DFT results

HfO2 [Pbca], (001) surface, 5.1 Å film / PBEsol / ionization potential (IP): 7.32 eV
Li2PtF6 [P42/mnm], (001) surface, 13.7 Å film / PBEsol / ionization potential (IP): 6.92 eV
GaSb, (110) slab, 8.8 Å thick layer / PW91 / ionization potential (IP): 4.46 eV; vs observed: ionisation energy 4.79 eV (single crystal, (110) face, 1x1 surface)
orthorhombic CuBiSCl₂ [Cmcm, No. 63], (100) slab, 4.0 Å thick layer / r2SCAN+D3(BJ) / ionization potential (IP): 6.21 eV
tetragonal MgZnO₂ [P4/mmm, No. 123], (110) slab, 10.7 Å thick layer / PBE0@PBE (remark: doubtful: the step to a band edge, which was taken from another method's bands, may not hold here) / ionization potential (IP): 6.40 eV
orthorhombic MgSiN₂ [Pna2₁, No. 33], (010) slab, 16.2 Å thick layer / HSE06@PBE / ionization potential (IP): 6.41 eV
tetragonal Sc₃InN₄ [P4/mmm, No. 123], (110) slab, 11.4 Å thick layer / PBE / ionization potential (IP): 3.93 eV
trigonal Ge₂Bi₂Se₅ [P-3m1, No. 164], 2D sheet, 2 monolayers / r²SCAN / ionization potential (IP): 5.47 eV
monoclinic Ge₂SeTe [Cm, No. 8], (010) slab, 8.1 Å thick layer / HSE06@PBE / ionization potential (IP): 5.14 eV
BiSbS₃, 2D sheet / LDA / ionization potential (IP): 5.95 eV
rhombohedral In₂Ga₂AlSb₅ [R3m, No. 160], (11-20) slab, 4.5 Å thick layer / HSE06 / ionization potential (IP): 5.27 eV
orthorhombic BN [Fmm2, No. 42], 2D sheet, 2 monolayers / LDA / ionization potential (IP): 6.00 eV
hexagonal Na₃P, (0001) slab, 8.8 Å thick layer / PBE / ionization potential (IP): 2.67 eV
orthorhombic In₂GaP₂As [Imm2, No. 44], (010) slab, 18.3 Å thick layer / HSE06@PBE / ionization potential (IP): 5.34 eV
orthorhombic Al₃P₂As [Imm2, No. 44], (010) slab, 11.7 Å thick layer / PW91 / ionization potential (IP): 5.55 eV
alpha-cristobalite SiO2 [P41212], (001) surface, 10.3 Å film / r²SCAN / ionization potential (IP): 8.23 eV; vs observed: SiO2 (amorphous): ionisation energy 9.4 eV
tetragonal Bi₂O₂Te [I4/mmm, No. 139], (101) slab, 7.7 Å thick layer / r²SCAN / ionization potential (IP): 4.35 eV
monoclinic H₄CdZnO₄ [P2/m, No. 10], 2D sheet, 2 monolayers / rev-vdW-DF2 / ionization potential (IP): 4.27 eV
zincblende InN, (110) slab, 5.4 Å thick layer / PBE / ionization potential (IP): 5.13 eV
cuprite (Cu₂O), (111) slab, 9.8 Å thick layer / LAK / ionization potential (IP): 4.89 eV; vs observed: ionisation energy 5.54 eV (cuprite, simple cubic, (111) face, 300 K, photoemission with 6 eV laser light)
rhombohedral AlBN₂ [R3m, No. 160], (11-20) slab, 8.5 Å thick layer / HSE06@PBE / ionization potential (IP): 5.94 eV
beta-ZrNCl, 2D sheet, layer count 1 / LDA / ionization potential (IP): 6.92 eV
trigonal SnSSe [P3m1, No. 156], 2D sheet, 4 monolayers / PBE0@PBE (remark: doubtful) / ionization potential (IP): 7.06 eV
1T-SnSe2 [P-3m1], sheet, 1 layer / LDA / ionization potential (IP): 6.12 eV
Na3Li3Sb2 [P3m1], (11-20) surface, 5.1 Å film / PBE / ionization potential (IP): 2.46 eV
cubic AlN [F-43m, No. 216], (110) slab, 10.8 Å thick layer / PBEsol+D3(BJ) / ionization potential (IP): 5.64 eV; vs observed: AlN (P63mc): ionisation energy 9.5 eV (air-exposed epitaxial film, unchanged after sputter and anneal, synchrotron ARUPS)
ScAlN2 [R3m], (11-20) surface, 6.6 Å film / HSE06 / ionization potential (IP): 4.93 eV
monoclinic In₄AlP₃Sb₂ [Cm, No. 8], (010) slab, 8.5 Å thick layer / revPBE+D3(BJ) / ionization potential (IP): 4.93 eV
monoclinic In₃PAsSb [Cm, No. 8], (010) slab, 8.9 Å thick layer / PBE / ionization potential (IP): 4.88 eV
monoclinic BiSb₅Te₉ [Cm, No. 8], 2D sheet, layer count 1 / PBE+D3(BJ) / ionization potential (IP): 4.96 eV
ZnSe, (110) slab, 8.0 Å thick layer / HSE06 / ionization potential (IP): 6.33 eV; vs observed: ionisation energy 6.82 eV ((110) face, photothreshold)
monoclinic PbGeBr₂I₂ [P2/m, No. 10], 2D sheet, 3 monolayers / rVV10 / ionization potential (IP): 6.39 eV